Simulation summary

According to r2SCAN+rVV10, PbPaCl6 (P-31c) has a calculated band gap of 1.17 eV.
According to DFT-HSE06, ruthenium monosilicide (Pnma) has a calculated band gap of 0.00 eV. In experiments on RuSi (P213), the band gap is 0.26 eV (electrical transport).